DFT results

crystal  space group  system  functional  result  experimental value
r-TiAl2  -  -  GGA-PBEsol  unit cell dimension a 3.935 Å; lattice constant c 24.11 Å  a = 3.971, c = 24.313 Å (powder, X-ray diffraction)
Heusler Ni2MnSn  Fm-3m  -  GGA-PBEsol  unit cell dimension a 5.962 Å; calculated density 9.123 g/cm^3; average nearest-neighbour interatomic distance 2.581 Å; shortest interatomic contact 2.581 Å  a = 6.059 Å (D0_3)
Al2NP  R3m, #160  substitutional O on the N site, x_O = 6.25%  PBE+D3(BJ)  unit cell dimension a 3.467 Å; lattice constant c 17.29 Å; mean dopant–neighbour distance over the 4 closest atoms 2.231 Å; ΔV_atom/V_atom 0.684 %  -
Ga3As2Sb  P3m1, #156  substitutional C on the As site (site 2 of 2), x_C = 12.5%  r²SCAN  unit cell dimension a 4.025 Å; lattice constant c 10.03 Å; mean dopant–neighbour distance over the 4 closest atoms 2.061 Å; ΔV_atom/V_atom -5.313 %  -
Ta2NbGe6  C222, #21  substitutional vanadium on the Ta site, site fraction 1/8  GGA-PBE  unit cell dimension a 4.995 Å; lattice parameter b 8.644 Å; lattice constant c 6.796 Å; mean dopant–neighbour distance over the 10 closest atoms 2.769 Å; ΔV_atom/V_atom -0.720 %  -
simple cubic Ge  Pm-3m  -  GGA-PBEsol  unit cell dimension a 2.667 Å  -
ordered PtGe0.5Si0.5  P21/m, #11  -  GGA-PBEsol  unit cell dimension a 5.656 Å; lattice parameter b 3.644 Å; lattice constant c 6.039 Å; calculated density 13.10 g/cm^3; average nearest-neighbour interatomic distance 2.440 Å; lattice angle β of the conventional cell 90.33 °  -
TiNiSi4  R-3m, #166  -  GGA-PBE  unit cell dimension a 3.672 Å; lattice constant c 22.91 Å; calculated density 4.076 g/cm^3; average nearest-neighbour interatomic distance 2.378 Å; shortest interatomic contact 2.303 Å  -
Cu3Al4  C2/m, #12  substitutional Ga on the Al site (next to 5 Al and 7 Cu), site fraction 1/20  GGA-PBE  unit cell dimension a 8.738 Å; lattice parameter b 2.874 Å; lattice constant c 7.954 Å; mean dopant–neighbour distance over the 12 closest atoms 2.745 Å; ΔV_atom/V_atom 0.173 %  -
LaIn2N3  P-3m1  -  GGA-PBEsol  unit cell dimension a 3.478 Å; lattice constant c 8.162 Å  -
Hf3C2N  I4/mmm, #139  substitutional Zr on the Hf site (next to 2 C and 4 N), site fraction 1/15  GGA-PBEsol  unit cell dimension a 3.237 Å; lattice constant c 13.74 Å; mean dopant–neighbour distance over the 6 closest atoms 2.304 Å; ΔV_atom/V_atom 0.246 %  -
H4NF-I  -  -  r²SCAN  unit cell dimension a 4.414 Å; lattice constant c 7.128 Å  a = 4.441, c = 7.173 Å (wurtzite (B4))
MgZnO2  P3m1  Cu substituting for Zn, 1 in 9  GGA-PBEsol  unit cell dimension a 3.267 Å; lattice constant c 5.121 Å; mean dopant–neighbour distance over the 4 closest atoms 1.988 Å; ΔV_atom/V_atom -0.142 %  -
ZrNCl  R-3m  -  r2SCAN+D3(BJ)  unit cell dimension a 3.604 Å; lattice constant c 27.56 Å; calculated density 4.521 g/cm^3; average nearest-neighbour interatomic distance 2.336 Å; average interlayer spacing 9.185 Å  a = 3.604, c = 27.672 Å (diffraction)
arsenopyrite (iron sulfarsenide)  -  substitutional Sn on the As site, site fraction 1/12  GGA-PBEsol  unit cell dimension a 5.690 Å; lattice parameter b 5.614 Å; lattice constant c 5.707 Å; mean dopant–neighbour distance over the 4 closest atoms 2.490 Å; ΔV_atom/V_atom 1.488 %  -
BNbO4  I41/amd, #141  -  LDA  unit cell dimension a 6.173 Å; lattice constant c 5.449 Å  a = 6.214, c = 5.476 Å (zircon type)